Simulation summary

When a (010) slab of ordered In$_{0.25}$Ga$_{0.25}$Al$_{0.5}$P$_{0.5}$Sb$_{0.5}$ (Cm) (6.2 Å film) is calculated with GGA-PBEsol, the theoretical direct band gap is 0.700 eV.
We ran HSE on the (001) surface of SrPo (Fm-3m) (16.9 Å film) and found that its theoretical direct band gap is 2.376 eV.
When the (110) surface of Rb2MgCdF6 (Fm-3m) (6.0 Å film) is calculated with GGA-PBEsol, the theoretical direct band gap is 3.217 eV.
When a sheet of ReSeTe (P$\bar{1}$) (2 layers) is calculated with HSE06+D3, the theoretical direct band gap is 1.780 eV.
When LiMgH$_3$ (R$\bar{3}$) is calculated with LAK, the theoretical direct band gap is 5.040 eV.
We ran MS0 on a (010) slab of Ag$_2$CdSiSSe$_3$ (Cm) (12.2 Å film) and found that its theoretical direct band gap is 1.431 eV.
We ran HISS on the (11-20) surface of Ga3BN3P (P3m1) (4.8 Å film) and found that its theoretical direct band gap is 2.533 eV.
We ran HSE on a (11$\bar{2}$0) slab of PbVAsO$_6$ (P312) (7.5 Å film) and found that its theoretical direct band gap is 3.220 eV.
We ran HSE on a (110) slab of barium polonide (Fm$\bar{3}$m) (5.0 Å film) and found that its theoretical direct band gap is 2.689 eV.
When a (001) film of strontium monosulfide (about 15 Å thick, with Zn for the outermost Sr) is calculated with HSEsol, the theoretical direct band gap is 1.509 eV.
We ran HSE03 on a sheet of chlorothiodithiazyl chloride (P2$_1$) (1 layer) and found that its theoretical direct band gap is 2.643 eV and its directionally averaged hole effective mass (harmonic mean) is 1.508 mₑ.
We ran GW (G0W0@r2SCAN) on the (001) surface of CdZrF6 (Fm-3m) (8.4 Å film) and found that its theoretical direct band gap is 10.21 eV.
When the (110) surface of HgGeSe (Pmn21) (16.6 Å film) is calculated with DFT-LDA (remark: doubtful: the gap is so narrow that the bands may be crossed or inverted), the theoretical direct band gap is 0.601 eV.
We ran HISS on a (100) slab of RbMgBi (P4/nmm) (12.4 Å film) and found that its theoretical direct band gap is 1.041 eV.
We ran HISS on a (010) slab of Bi$_2$AsS$_2$ (C2/m) (4.0 Å film) and found that its theoretical direct band gap is 1.789 eV.
When a (010) slab of BaBi$_2$O$_6$ (Fddd) (8.1 Å film) is calculated with GGA-PBEsol, the theoretical direct band gap is 1.300 eV. Measurements on bulk BaBi2O6 (P-31m) find an optical gap of 2.6 eV (diffuse reflectance).
When a (001) slab of IrPTe (P2$_1$3) (15.1 Å film) is calculated with HSE, the theoretical direct band gap is 0.960 eV.
We ran GGA-PBEsol on a (11$\bar{2}$0) slab of AISe (P3m1) (8.6 Å film) and found that its theoretical direct band gap is 0.841 eV. As measured, bulk AgInSe2 (I-42d) has a band gap of 1.23 eV (approximate).
When ordered Ga$_{0.4}$Al$_{0.6}$As$_{0.6}$Sb$_{0.4}$ (Imm2) is calculated with HSE, the theoretical direct band gap is 1.398 eV.
When a (010) slab of Cs$_2$Cd$_2$SPo$_2$ (C2/m) (9.4 Å film) is calculated with HISS, the theoretical direct band gap is 2.405 eV.
When the (100) surface of CaBiO2I (I4mm) (4.0 Å film) is calculated with HISS+SOC, the theoretical direct band gap is 3.373 eV.
We ran HISS on TlGeSbBr$_6$ (P312) and found that its theoretical direct band gap is 3.040 eV.
We ran HSE on a (11$\bar{2}$0) slab of cadmium metastannate (R3c) (11.1 Å film) and found that its theoretical direct band gap is 2.228 eV. When bulk CdSnO3 (Pnma) is measured, the optical gap is 3.0 eV (at an unstated temperature).
We ran HSEsol on a sheet of NbReS$_4$ (P$\bar{1}$) (1 layer) and found that its theoretical direct band gap is 0.745 eV. Experimentally, NbReS4 (alloy, P-6m2) has an optical gap of 1.03 eV (1 layer, FTIR absorption onset).
We ran HSE on a (010) slab of zinc metatitanate (Cmc2$_1$) (13.7 Å film) and found that its theoretical direct band gap is 4.022 eV. In the lab, bulk ZnTiO3 (R-3) shows a band gap of 3.06 eV.
When the (100) surface of perovskite LuGaO3 (Pnma) (5.5 Å film) is calculated with SOGGA, the theoretical direct band gap is 2.463 eV.
When a sheet of NbSeSI2 (P-1) (2 layers) is calculated with optB88-vdW, the theoretical direct band gap is 1.501 eV.
When a (110) slab of Cs$_2$Pt$_2$NiSe$_4$ (Fmmm) (5.7 Å film) is calculated with HSE12s, the theoretical direct band gap is 0.444 eV.
When K$_3$InBr$_4$ (I4/mmm) is calculated with HSE, the theoretical direct band gap is 3.204 eV.
When a (11$\bar{2}$0) slab of ordered Ga$_{0.5}$Al$_{0.5}$As$_{0.5}$Sb$_{0.5}$ (R3m) (4.2 Å film) is calculated with DFT-LDA, the theoretical direct band gap is 1.625 eV.
When the (010) surface of HfTi2SiO8 (Cmm2) (9.7 Å film) is calculated with GGA-PBEsol, the theoretical direct band gap is 1.137 eV.
When a (10-10) film of NaSrBi (about 7 Å thick (on the ordered crystal's own axes)) is calculated with PBEsol+D3(BJ), the theoretical direct band gap is 0.193 eV.